DFT results

1. FeCo3Ag (Cmcm), on the lattice of FePd3Ag: r2SCAN density of states within about 0.2 eV of the Fermi energy 0.574 states/eV per atom, spin polarisation near the Fermi level -53.73 %, largest local spin magnetic moment μ_spin 3.146 Bohr magnetons
2. VGaO2 (R-3m): SG4 density of states within about 0.2 eV of the Fermi energy 0.618 states/eV per atom, average Fermi velocity 3.088 10⁵ m/s
3. CoNi3Al2 (P4mm): optB88-vdW density of states within about 0.2 eV of the Fermi energy 1.009 states/eV per atom, spin polarisation near the Fermi level -33.45 %, largest local spin magnetic moment μ_spin 0.493 Bohr magnetons
4. MnCoGe (I4mm): WC density of states within about 0.2 eV of the Fermi energy 0.754 states/eV per atom, average Fermi velocity 2.735 10⁵ m/s, spin polarisation near the Fermi level -17.17 %, largest local spin magnetic moment μ_spin 2.119 Bohr magnetons; vs measured: MnCoGe (hexagonal Ni2In-type, P63/mmc): ordered moment 2.4 μB (for Mn, NMR)
5. FeIr4In3 (P4/mmm), using the FeIr4Al3 cell parameters: LDA density of states within about 0.2 eV of the Fermi energy 0.843 states/eV per atom, spin polarisation near the Fermi level -74.58 %, largest local spin magnetic moment μ_spin 2.712 Bohr magnetons
6. Ti4AuHgC2 (P-6m2): WC density of states within about 0.2 eV of the Fermi energy 0.696 states/eV per atom
7. Cd4SnSe5 (R-3m), using the Cd4SnS5 cell parameters: LDA density of states within about 0.2 eV of the Fermi energy 0.115 states/eV per atom
8. Zr2TiBi (Cmcm), uniaxially strained by -1.5% along [001]: r2SCAN density of states within about 0.2 eV of the Fermi energy 0.997 states/eV per atom
9. Ti2TaV3C4 (P-3m1), under 8 GPa pressure: HISS (remark: doubtful: the cell isn't fully relaxed) density of states within about 0.2 eV of the Fermi energy 0.291 states/eV per atom, spin polarisation near the Fermi level 17.84 %, largest local spin magnetic moment μ_spin 1.237 Bohr magnetons
10. IrNi7 (Fm-3m), uniaxially strained by +1.5% along [001]: PBEsol density of states within about 0.2 eV of the Fermi energy 1.806 states/eV per atom, spin polarisation near the Fermi level -48.19 %, largest local spin magnetic moment μ_spin 0.780 Bohr magnetons, energy relative to the unstrained structure 1.343 meV per atom, tension-positive uniaxial stress 2.747 GPa
11. Mg3Pt2Al4 (C2/m), using the Mg3Pt2Ga4 cell parameters: r2SCAN density of states within about 0.2 eV of the Fermi energy 0.275 states/eV per atom
12. WTi2Al3 (Amm2), uniaxially strained by +2.4% along [001]: PBEsol density of states within about 0.2 eV of the Fermi energy 0.699 states/eV per atom, energy relative to the unstrained structure 3.397 meV per atom, tension-positive uniaxial stress 2.574 GPa